CaAl2B2O7 [R32], Zn substituting for Al, 1 in 8 | TASK | net spin magnetisation per cell 0.998 μ_B | maximum site-projected spin moment 0.373 μ_B
Sn5Ge4Si7 [Pm], aluminum incorporated on the germanium sublattice (AlGe) (site 2 of 4), 25% Al-doped | r²SCAN | a-axis lattice constant 7.120 Å | cell length b 4.054 Å | c-axis lattice parameter 13.88 Å | average nearest-neighbor distance at the 4-coordinate dopant site 2.526 Å | change in cell volume per atom -0.132 %
ZrFeNi4 [F-43m] | HSE06 | density of states within about 0.4 eV of the Fermi energy 0.410 states/eV per atom | spin polarization ratio near the Fermi energy -13.32 % | maximum site-projected spin moment 3.465 μ_B
(001) body-centered tetragonal gallium surface, film thickness 11.2 Å | HSE06 | E_vac − E_F 4.1 eV; vs experimental value: Ga (orthorhombic, Cmce): work function = 4.2 eV
Pd13Fe3 [Amm2], neutral palladium monovacancy (VPd) (site 4 of 7), palladium-rich, 32 atoms/cell | GGA-PBEsol | formation enthalpy 1.5 eV
erbium (Er) [P63/mmc] | GGA-PBEsol | mean atomic volume 31 Å^3/atom; vs experimental value: volume = 30.50 Å³/atom (43 K, diffraction)
(001) MoTiSi surface [Pnma], film thickness 4.0 Å | r2SCAN+D3(BJ)-ATM (remark: doubtful: it includes the strain energy of another functional's geometry) | specific surface energy 2.8 J/m^2
(100) Cu2RhTi surface [I4/mmm], film thickness 7.1 Å | PBEsol+DMFT | calculated VBM–CBM gap 0.0 eV
MgHg2Se3 [Cm] | HSE06 | calculated VBM–CBM gap 1.0 eV
Al2Zn2Y [I4/mmm], indium incorporated on the aluminum sublattice (InAl), 25% In-doped | r²SCAN | density of states within about 0.4 eV of the Fermi energy 0.250 states/eV per atom
(110) Ru3B surface [Cmcm], film thickness 8.0 Å | HSE06 | calculated VBM–CBM gap 0.0 eV
Ti2ZrHfAs2 [Cmcm] | GGA-PBEsol | mean atomic volume 17 Å^3/atom
Al2FeMn, film with its surfaces parallel to the (110) planes, ≈8 Å thick, Al → Ti substitution at the outermost Al sites | GGA-PBEsol | net magnetization 0.6 μ_B/atom
HgCd2SnSe4 [I-4] | r²SCAN | hole conductivity effective mass (directional harmonic mean) 0.726 m0 | alloy formation enthalpy from the I-42m parent compounds SnHg3Se4 and SnCd3Se4 2.824 meV per atom
SrRh2As2 [I4/mmm] | HSE12s | density of states within about 0.4 eV of the Fermi energy 0.410 states/eV per atom
Ta5W3 [P4/mmm], (110) surface, 4.6 Å film | EAM (force field) | specific surface energy 2.1 J/m^2
(100) Zn6AuPt2 surface [C2/m], film thickness 8.1 Å | HSE12s | calculated VBM–CBM gap 0.0 eV
AlPtCaBa [R3m] | PET-MAD-S 1.6 (machine-learned potential) | C44 12.49 GPa | Poisson's ratio (Hill) 0.301
CaSr2BN3 [P4/mmm] | rev-vdW-DF2 (remark: doubtful: it includes the strain energy of another functional's geometry) | enthalpy of formation -1.1 eV/atom
(110) AlTlFr2F6 surface [Fm-3m], film thickness 12.9 Å | HSE06 | calculated VBM–CBM gap 5.9 eV
Ga2In6TeSe7 [Cm], isolated sheet, 2 ML | TM (remark: doubtful) | E_vac − E_CBM 4.2 eV
Ruddlesden–Popper Ti2Sr3O7 [I4/mmm], sulfur incorporated on the oxygen sublattice (SO) (site 1 of 3), 1 of 28 replaced | HSE06 | a-axis lattice constant 3.898 Å | c-axis lattice parameter 20.80 Å | average nearest-neighbor distance at the 2-coordinate dopant site 2.329 Å | change in cell volume per atom 2.843 %
Cs5HF4 [I4/m] | PBEsol+D3(BJ) (remark: doubtful: it includes the strain energy of another functional's geometry) | enthalpy of formation -2.4 eV/atom
(10-11) zinc metagermanate ilmenite surface, film thickness 4.1 Å | SevenNet-l3i5 (machine-learned potential) | specific surface energy 0.6 J/m^2
AuScO3 [Cmmm], neutral interstitial lithium (Li_i), 30-site supercell, all Δμ = 0 relative to the elemental phases | HSE06 (remark: doubtful: it includes the strain energy of another functional's geometry) | formation enthalpy -2.1 eV
Cu5Rh3 [Cmmm] | GGA-PBEsol | density of states within about 0.4 eV of the Fermi energy 1.118 states/eV per atom | spin polarization ratio near the Fermi energy -7.22 % | maximum site-projected spin moment 0.417 μ_B
SrBa2SeO6 [Fm-3m] | HSE06 | calculated max. energy gap near E_F 4.563 eV | calculated energy gap between occupied and unoccupied states 4.563 eV
tetragonal zinc phosphide, cadmium incorporated on the zinc sublattice (CdZn) (site 2 of 3), 1 of 24 replaced | HSE06 | calculated max. energy gap near E_F 1.142 eV | calculated energy gap between occupied and unoccupied states 1.142 eV; vs experimental value: undoped Zn3P2 (P42/nmc): band gap = 1.5 eV (300 K, direct)
(110) Ru3Ta5 surface [P4/mmm], film thickness 9.0 Å | HISS | calculated VBM–CBM gap 0.0 eV
Ga3Au4La [P4/mmm], neutral gold interstitial (Au_i), 32-atom supercell | HSE06 | density of states within about 0.4 eV of the Fermi energy 0.334 states/eV per atom
ZnFr2Te2 [C2/c], bismuth incorporated on the tellurium sublattice (BiTe), 1 of 12 replaced | N12 | energy of substitution 2.3 eV
(100) PtRuHfSi2 surface [I-4m2], film thickness 3.9 Å | r2SCAN+rVV10+SOC (remark: doubtful: it includes the strain energy of another functional's geometry) | specific surface energy 2.2 J/m^2